Calculations on orthorhombic Ir₄Rh₃ (Fmmm, no. 69) with HSE06 hybrid DFT yield a computed band gap of 0.0 eV.
Calculations on orthorhombic Na₂ZnSn₂S₆ (Fdd2, no. 43) with r2SCAN meta-GGA yield a lattice constant a of 13.06 Å, a lattice constant b of 23.70 Å and a lattice constant c of 7.327 Å. Experiment gives Na2ZnSn2S6 (Fdd2) a = 12.951, b = 23.58, c = 7.285 Å (293 K, diffraction, on the paper's own axes).
With SCAN+rVV10, we obtain for neutral V_O (4-fold site) in orthorhombic cesium uranate (Cmmm, no. 65) (supercell of 28 atoms) a net spin moment of the cell of 2 μB and a largest spin moment on one atom of 0.564 μB.
With r2SCAN meta-GGA, we obtain for neutral Hᵢ in zircon-type scandium arsenate (I4₁/amd, no. 141) (vs. pure elements, 36 atoms/cell) a formation energy of 1.4 eV.
Calculations on Mn substituting for Co in Co2FeAl (Fm-3m) (1 in 16) with HSE06 hybrid DFT yield a density of states within about 0.4 eV of the Fermi level of 0.349 states/eV per atom, a spin polarisation near the Fermi level of -23.54 %, a net spin moment of the cell of 44.11 μB and a largest spin moment on one atom of 3.553 μB.
Calculations on Mg_Al (site 1 of 2) in D022 tantalum trialuminide (I4/mmm, no. 139) (1 out of 27) with DFT (PBEsol) yield a substitution energy of 0.8 eV.
With vdW-DF-C09, we obtain for Si_P in cristobalite-type PNO (I2₁2₁2₁, no. 24) (1 out of 12) (remark: doubtful: it includes the strain energy of another functional's geometry) a substitution energy of -0.2 eV.
With v2-sregTM, we obtain for L21 ZrCo₂Al a density of states within about 0.4 eV of the Fermi level of 0.410 states/eV per atom, a spin polarisation near the Fermi level of 82.10 % and a largest spin moment on one atom of 0.678 μB.
With HSE06+D3, we obtain for a two-dimensional (2D) nanosheet of trigonal bismuth selenobromide (P3m1, no. 156) (4L) a cleavage energy of 0.2 J/m2.
Calculations on rhombohedral chromium gallium carbide (R3̄m, no. 166) with DFT (PBEsol) yield a lowest optical phonon at the zone centre (negative if imaginary) of 114.4 cm⁻¹.
With r²SCAN+D3(BJ), we obtain for orthorhombic SbP₃S₆ (Pmc2₁, no. 26) a volume of 22 Å³/atom.
With HSE06@PBE, we obtain for a two-dimensional (2D) nanosheet of rhombohedral BiSbSe₂Te (R3m, no. 160) (2L) an ionization potential of 5.7 eV.